Simulation summary

r²SCAN predicts that NbTaLiNaO6 (space group R3) ((0001) plane strained biaxially by +1.5%) has a theoretical minimum direct band gap of 3.439 eV.
PBE gives Zn7S4Se3 (space group R3m) (R3m order with 43% unlike pairs) (remark: doubtful: it includes the strain energy of another functional's geometry) a formation energy of -0.74 eV atom⁻¹.
revTPSS gives V3B4 (space group Immm) ((010) plane strained biaxially by +2%) a theoretical Eg of 0.00 eV.
PBEsol predicts that Pb2WO5 (space group C2/m) (remark: without LO-TO splitting) has a maximum zone-center phonon frequency (no LO-TO splitting) of 929 cm⁻¹. In the lab, it shows a highest zone-centre phonon of 923 cm⁻¹ (powder, Raman and infrared spectroscopy).
Stillinger-Weber (force field) predicts that HgZn4Te5 (space group Imm2) has a B0 of 50 GPa.
PBEsol predicts that TiMo2Si6 (space group C222) has a ρ of 5.615 g cm⁻³, an average nearest-neighbour interatomic distance of 2.514 Å, an a-axis length of 4.661 Å, a b-axis lattice constant of 8.029 Å, a lattice constant c of 6.453 Å and a ⟨dNN⟩ (Mo site, 10-fold coordination) of 2.631 Å.
GW (G₀W₀@PBE) gives anatase hafnium oxide a theoretical Eg of 6.34 eV. When HfO2 (phase not stated) is measured, the band gap is 5.9 eV.
PBEsol gives LiSAF (space group P312) (at the lattice parameters of LiCaAlF6) an average nearest-neighbour interatomic distance of 1.876 Å and a ⟨dNN⟩ (Sr site, 6-fold coordination) of 2.346 Å.
PBEsol gives InBPSb (space group Pmm2) a ρ of 5.475 g cm⁻³, an average nearest-neighbour interatomic distance of 2.199 Å, an a-axis length of 3.240 Å, a b-axis lattice constant of 3.970 Å, a lattice constant c of 6.565 Å and a ⟨dNN⟩ (B site, 4-fold coordination) of 2.147 Å.
HSE06 predicts that an isolated sheet of ZrSSe (remark: doubtful) has an E_vac − E_CBM of 4.89 eV.
PBE+D3(BJ) gives Mo2Se3Te (space group P3m1) ((0001) plane strained biaxially by +1.5%) a strain along the (0001) plane normal of -0.619 %.
HSE06 predicts that TaNb3As2P2 (space group Pmm2) has a theoretical Eg of 0.00 eV.
MACE-MPA-0 (machine-learned potential) gives Tl2Ga2SeTe3 (space group Fmm2) (+1.5% uniaxial strain along [100]) a strain energy Es of 1.324 meV per atom and a tension-positive uniaxial stress of 0.913 GPa.
LDA gives Mo5B2Si T2 phase a N(E) within ~0.4 eV of EF of 0.606 states/eV per atom.
MACE-MPA-0+D3(BJ) (machine-learned potential) predicts that NbBiLi2O6 (space group R3) ((10-10) plane strained biaxially by +2%) has a strain energy Es of 5.997 meV per atom and a ⟨σ∥⟩ (tension positive) of 4.158 GPa.
LDA predicts that Sn4SSe2Te (space group Pmm2) (+2% biaxial strain in the (001) plane) has a strain energy Es of 6.933 meV per atom and a ⟨σ∥⟩ (tension positive) of 2.014 GPa.